Calculated properties

1. Ca3C3Cl2 [Cmcm]: r2SCAN meta-GGA smallest direct gap of the r2SCAN band structure underlying the model 1.62 eV
2. Ba2ZrTiO6 [Fm-3m]: r2SCAN meta-GGA smallest direct gap of the r2SCAN band structure underlying the model 2.83 eV
3. LiBC2 [Cmcm]: r2SCAN meta-GGA smallest direct gap of the r2SCAN band structure underlying the model 1.06 eV
4. WMoTe4 [Pmma]: r2SCAN meta-GGA smallest direct gap of the r2SCAN band structure underlying the model 1.02 eV
5. NaCaAlH6 (sodium calcium aluminum hydride) [F-43m]: r2SCAN meta-GGA smallest direct gap of the r2SCAN band structure underlying the model 2.74 eV
6. chalcopyrite LiInTe2 [I-42d]: r2SCAN meta-GGA smallest direct gap of the r2SCAN band structure underlying the model 1.96 eV; vs experiment: band gap 1.5 eV (tetragonal, direct)
7. Ca2CdAs2 (calcium cadmium arsenide) [Cmc21]: r2SCAN meta-GGA smallest direct gap of the r2SCAN band structure underlying the model 1.34 eV; vs experiment: band gap 1.0 eV (UV/vis absorption)
8. BiBr3 (bismuth bromide) [Cmcm]: r2SCAN meta-GGA smallest direct gap of the r2SCAN band structure underlying the model 2.45 eV
9. Y2CCl3 [C2/m]: r2SCAN meta-GGA smallest direct gap of the r2SCAN band structure underlying the model 0.42 eV
10. KAg2TaS4 [I-42m]: r2SCAN meta-GGA smallest direct gap of the r2SCAN band structure underlying the model 1.19 eV
11. Na2Zn2AlAs3 (sodium zinc aluminum arsenide) [P63mc]: r2SCAN meta-GGA smallest direct gap of the r2SCAN band structure underlying the model 0.90 eV
12. SiH2 [Cmcm]: r2SCAN meta-GGA smallest direct gap of the r2SCAN band structure underlying the model 3.39 eV
13. LiSbSe2 [C2/c]: r2SCAN meta-GGA smallest direct gap of the r2SCAN band structure underlying the model 0.23 eV
14. Zn4BAsO4 [I-4]: r2SCAN meta-GGA smallest direct gap of the r2SCAN band structure underlying the model 1.42 eV
15. HgCdBr4 (mercury cadmium bromide) [I-4]: r2SCAN meta-GGA smallest direct gap of the r2SCAN band structure underlying the model 2.35 eV
16. CuMo3Te3I [P-1]: r2SCAN meta-GGA smallest direct gap of the r2SCAN band structure underlying the model 1.07 eV
17. LiB3 (lithium boride) [I4/mcm]: r2SCAN meta-GGA smallest direct gap of the r2SCAN band structure underlying the model 0.95 eV
18. KSn2I5 (potassium tin iodide) [I4/mcm]: r2SCAN meta-GGA smallest direct gap of the r2SCAN band structure underlying the model 1.69 eV
19. NaInSe2 (sodium indium selenide) [R-3m]: r2SCAN meta-GGA smallest direct gap of the r2SCAN band structure underlying the model 1.75 eV
20. Hg2GeTe4 [I-4]: r2SCAN meta-GGA smallest direct gap of the r2SCAN band structure underlying the model 0.45 eV; vs experiment: band gap 0.4 eV (polycrystal, Goldsmid-Sharp estimate from the measured Seebeck maximum)